First-principles data

## Li2CsI3 (lithium cesium iodide) in No. 115, at 4 GPa
r²SCAN results
a-axis lattice constant: 4.321 Å
cell length c: 10.23 Å
density: 4.586 g cm⁻³
⟨d_NN⟩: 2.809 Å
⟨d_NN⟩ (Cs site, 8-fold coordination): 3.716 Å

## hexagonal mercury oxide, +2.4% uniaxial strain along [0001]
B3PW91 results
calculated bandgap: 3.04 eV
experiment: unstrained HgO (Pnma): band gap 2.2 eV

## WMo3N4 (tungsten molybdenum nitride) in No. 156
HSE results
remark: without LO-TO splitting
maximum zone-center phonon frequency (no LO-TO splitting): 755 cm⁻¹

## CsBe4P3 (cesium beryllium phosphide) in No. 123, at 4 GPa
HSE results
a-axis lattice constant: 3.604 Å
cell length c: 9.796 Å
density: 3.417 g cm⁻³
⟨d_NN⟩: 2.321 Å
shortest Be nearest-neighbour distance: 2.136 Å
longest Be–neighbour distance in the first coordination sphere: 2.758 Å

## Ba2ZnAl intermetallic in No. 160
HSE results
lowest optical phonon frequency at Γ (imaginary shown as negative): 46.91 cm⁻¹

## Sn6SiO8 in No. 216, at 2.5 GPa
HSE results
a-axis lattice constant: 10.20 Å
density: 5.440 g cm⁻³
⟨d_NN⟩: 1.929 Å
shortest Si nearest-neighbour distance: 1.639 Å
longest Si–neighbour distance in the first coordination sphere: 1.639 Å
volume change: -5.166 %

## hafnium tungstate in No. 164
HSE06+BSE results
binding energy E_b of the lowest-energy direct exciton: 1.637 eV
E_X (lowest bright state): 3.789 eV
n at 589 nm including e–h interaction: 1.947

## W3VSi2C6 in P3m1, at 2.5 GPa
r²SCAN results
calculated bandgap: 0.00 eV

## MgYCu2 in P4/mmm
r²SCAN results
basal-plane ρλ: 10.94 10⁻¹⁶ Ω m²
bulk resistivity × MFP, c direction: 9.200 10⁻¹⁶ Ω m²

## MnAg2AuS4 (manganese silver gold sulfide) in No. 121, +1% biaxial strain in the (001) plane
r²SCAN results
magnetic moment per atom: 0.26 μB per atom

## YZnP in P-6m2
GGA-PBEsol results
formation enthalpy: -0.90 eV atom⁻¹

## KZn2BO3Cl2 in R32, +1.5% biaxial strain in the (0001) plane
SevenNet-l3i5 (machine-learned potential) results
remark: without LO-TO splitting
maximum zone-center phonon frequency (no LO-TO splitting): 1184 cm⁻¹

## BaMgAuGa2 intermetallic in No. 44
r²SCAN results
V/N: 23.6 A^3/atom

## NaAgAl2S4 (sodium silver aluminum sulfide) in No. 82
GGA-PBEsol results
Debye temperature from elastic wave velocities: 280.1 K

## TaAu intermetallic in No. 129, 2 + 2 superlattice
HSE results
calculated bandgap: 0.00 eV

## ZrTiTe4 (zirconium titanium telluride) in No. 10, +5.4% shear strain between [010] and [100]
HSEsol results
DOS near E_F (about ±0.2 eV): 0.230 states/eV per atom

## Co2PtNiAlSi in No. 24, -0.5% biaxial strain in the (100) plane
GGA-PBEsol results
V/N: 13.2 A^3/atom

## LaNiRuSn2 intermetallic in No. 119
HSE12s results
remark: without LO-TO splitting
maximum zone-center phonon frequency (no LO-TO splitting): 249 cm⁻¹

## MgCdZn2S4 (magnesium cadmium zinc sulfide) in No. 111
r²SCAN results
remark: without LO-TO splitting
maximum zone-center phonon frequency (no LO-TO splitting): 357 cm⁻¹

## LiSnGaF6 in P312
HSE results
calculated lowest direct bandgap: 5.418 eV
hole effective mass (harmonic mean over directions): 1.040 m0

## A15 Mo3Ge in Pm-3n
GGA-PBEsol results
ν_VRH: 0.286
longitudinal sound velocity v_l (polycrystalline): 6.529 km/s
transverse acoustic velocity v_T in polycrystalline form: 3.575 km/s
Debye temperature from elastic wave velocities: 483.4 K
experiment: Debye temperature 510 K (polycrystal, calorimetric, low-temperature specific heat)

## SrCaO2 (strontium calcium oxide) in No. 123, on the lattice of CaCdO2
PET-OMat-S (machine-learned potential) results
lowest optical phonon frequency at Γ (imaginary shown as negative): 130.2 cm⁻¹

## YNi2Ge2 (yttrium nickel germanide) in No. 139
GGA-PBEsol results
bulk resistivity × MFP, c direction: 9.434 10⁻¹⁶ Ω m²

## ScLa2Y intermetallic in No. 119
GGA-PBEsol results
lowest optical phonon frequency at Γ (imaginary shown as negative): 53.82 cm⁻¹